Mn$_{2}$FeSi (F$\bar{4}$3m, no. 216) was studied in r²SCAN (remark: not the ground state; doubtful: the run may have ended in a false, metastable or unconverged electronic or spin state; without LO-TO splitting), where its highest optical phonon frequency at Γ equals 334 1/cm. HfPt$_{2}$Ga (P6$_{3}$/mmc, no. 194) (under biaxial strain of -0.75% in the (11$\bar{2}$0) plane) was studied in r²SCAN (remark: without LO-TO splitting), where its highest optical phonon frequency at Γ equals 230 1/cm. AsF$_{4}$ (P1, no. 1) (at 4.5 GPa) was studied in HSE06+D3(BJ) (remark: without LO-TO splitting), where its highest optical phonon frequency at Γ equals 782 1/cm. Within HSE12, CoNi3In4 (Im-3m) (remark: without LO-TO splitting) is found to have a highest optical phonon frequency at Γ of 221 1/cm. Zr$_{2}$PdNiCu$_{2}$In$_{2}$ (P$\bar{4}$m2, no. 115) was studied in GGA-PBEsol (remark: without LO-TO splitting), where its highest optical phonon frequency at Γ equals 216 1/cm. In$_{4}$TeSe$_{2}$S (Cm, no. 8) (under biaxial strain of -3% in the (100) plane) was studied in rVV10 (remark: without LO-TO splitting), where its highest optical phonon frequency at Γ equals 261 1/cm. Sr2GaAuN (P4/mmm) was studied in GGA-PBEsol (remark: without LO-TO splitting), where its highest optical phonon frequency at Γ equals 466 1/cm. Within GGA-PBEsol, LiIrTe$_{2}$ (P$\bar{3}$m1, no. 164) (shear strain of +2.25% between the [11$\bar{2}$0] and [1$\bar{1}$00] directions) (remark: without LO-TO splitting) is found to have a highest optical phonon frequency at Γ of 307 1/cm. Within HSE, CsCl-type cobalt monosilicide (Pm$\bar{3}$m, no. 221) (shear strain of +6.75% between the [001] and [110] directions) (remark: without LO-TO splitting) is found to have a highest optical phonon frequency at Γ of 355 1/cm. Measurements on unstrained CoSi (P213) find a highest zone-centre phonon of 420 cm⁻¹ (single crystal, infrared reflectivity). Within r²SCAN, CuSn (P6/mmm, no. 191) (remark: without LO-TO splitting) is found to have a highest optical phonon frequency at Γ of 193 1/cm. Within r²SCAN, Ti$_{2}$V$_{3}$Cu (R$\bar{3}$m, no. 166) (remark: without LO-TO splitting) is found to have a highest optical phonon frequency at Γ of 350 1/cm. Ti$_{3}$Co$_{2}$Cu (P4/mmm, no. 123) was studied in GGA-PBEsol (remark: without LO-TO splitting), where its highest optical phonon frequency at Γ equals 288 1/cm. AuAg$_{3}$ (I4/mmm, no. 139) was studied in MACE-MPA-0 (machine-learned potential) (remark: without LO-TO splitting), where its highest optical phonon frequency at Γ equals 143 1/cm. AlZn$_{3}$GaSe$_{6}$ (R3m, no. 160) was studied in r²SCAN+D3(BJ) (remark: without LO-TO splitting), where its highest optical phonon frequency at Γ equals 353 1/cm. Al$_{3}$BAs$_{3}$Sb (P3m1, no. 156) (in the unit cell of Al$_{3}$BP$_{3}$Sb) was studied in GGA-PBEsol (remark: without LO-TO splitting), where its highest optical phonon frequency at Γ equals 569 1/cm. RhGaS (Pmn2$_{1}$, no. 31) was studied in HSE (remark: without LO-TO splitting), where its highest optical phonon frequency at Γ equals 422 1/cm. WP2 (Cmc21) (-2% biaxial strain in the (100) plane) was studied in MACE-MPA-0 (machine-learned potential) (remark: without LO-TO splitting), where its highest optical phonon frequency at Γ equals 450 1/cm. Experimentally, unstrained WP2 (Cmc21) has a highest zone-centre phonon of 550 cm⁻¹ (single crystal, Raman scattering). Within HSE, TiCoPtGa (I-4m2) (at 8 GPa) (remark: without LO-TO splitting) is found to have a highest optical phonon frequency at Γ of 308 1/cm. AlNb$_{4}$ (C2/m, no. 12) was studied in r²SCAN (remark: without LO-TO splitting), where its highest optical phonon frequency at Γ equals 280 1/cm. Within GGA-PBEsol, Au$_{2}$Cu$_{2}$In (C2/m, no. 12) (remark: without LO-TO splitting) is found to have a highest optical phonon frequency at Γ of 174 1/cm. RbMg4Sb3 (P4/mmm) (at 4 GPa) was studied in r²SCAN (remark: without LO-TO splitting), where its highest optical phonon frequency at Γ equals 300 1/cm. HfSi5C4Ge2 (P3m1) was studied in GGA-PBEsol (remark: without LO-TO splitting), where its highest optical phonon frequency at Γ equals 860 1/cm. BeHg$_{4}$S$_{4}$Te (R3m, no. 160) was studied in HSE (remark: without LO-TO splitting), where its highest optical phonon frequency at Γ equals 621 1/cm. Within PET-MAD-S 1.6 (machine-learned potential), Sn$_{2}$HfSiO$_{8}$ (C2/m, no. 12) (remark: without LO-TO splitting) is found to have a highest optical phonon frequency at Γ of 809 1/cm.